DFT results

As measured, BaFe2As2 (122-type iron arsenide, I4/mmm) has a work function of 1.8 eV ((001) face, photoemission spectroscopy). Calculations on a (100)-oriented surface of Ba-122 (barium iron arsenide) (11.7 Å film) with DFT (PBE) (remark: doubtful) yield a work function φ of 3.73 eV. With DFT (PBE), we obtain for trigonal RuIr(10$\bar{1}$0) surface (space group P$\bar{3}$m1, trigonal) (9.4 Å film) a work function φ of 5.01 eV. Calculations on tetragonal ordered In$_{0.2}$Al$_{0.8}$(110) surface (space group I4/mmm, tetragonal) (4.2 Å film) with DFT (PBEsol) yield a work function φ of 4.35 eV. With DFT (PBEsol), we obtain for orthorhombic FeTeS(100) surface (space group Pmn2$_1$, orthorhombic) (3.6 Å film) (remark: doubtful) a work function φ of 4.77 eV. Calculations on hexagonal Pt$_2$Si$_3$(0001) surface (space group P6$_3$/mmc, hexagonal) (6.0 Å film) with DFT (PBE) yield a work function φ of 4.26 eV. Calculations on rhombohedral ordered InP$_{0.5}$As$_{0.5}$(11$\bar{2}$0) surface (space group R$\bar{3}$m, rhombohedral) (5.9 Å film) with DFT (PBEsol) yield a work function φ of 4.61 eV. With DFT (PBEsol), we obtain for the (010) surface of Hf4CN3 (space group C2/m) (6.4 Å film) a work function φ of 3.47 eV. Experimentally, the (111) surface of W (Im-3m) has a work function of 4.47 eV (single crystal, (111) face, clean surface). With DFT (LDA), we obtain for wolfram(111) surface (4.6 Å film) a work function φ of 4.30 eV. With DFT (PBE), we obtain for delta′-dititanium nitride(001) surface (space group I4$_1$/amd, tetragonal) (4.4 Å film) a work function φ of 3.31 eV. Calculations on the (001) surface of Ti2Sb (space group I4/mmm) (7.4 Å film) with DFT (PBE) yield a work function φ of 3.56 eV. In experiments on the (110) surface of Pt (Fm-3m), the work function is 5.4 eV ((110) face). With DFT (PBEsol), we obtain for platinum(110) surface (4.2 Å film) a work function φ of 5.45 eV. With DFT (PBEsol), we obtain for fluorite-type Al$_2$Cu(111) surface (13.2 Å film) a work function φ of 4.24 eV. Calculations on a film with its surfaces parallel to the (001) planes of indium metal (about 12 Å thick, with Fe for the outermost In) with DFT (PBEsol) yield a work function φ of 3.86 eV. As measured, Te (P3121) has a work function of 4.73 eV (thermal work function). With revPBE, we obtain for trigonal tellurium(10$\bar{1}$1) surface (space group P3$_1$21, trigonal) (14.8 Å film) a work function φ of 5.08 eV. With DFT (PBE), we obtain for the (10-10) surface of Ti3CN2 (space group P-3m1) (10.5 Å film) a work function φ of 3.86 eV. With DFT (PBEsol), we obtain for monoclinic trinickel tetraselenide(001) surface (15.8 Å film) a work function φ of 5.20 eV.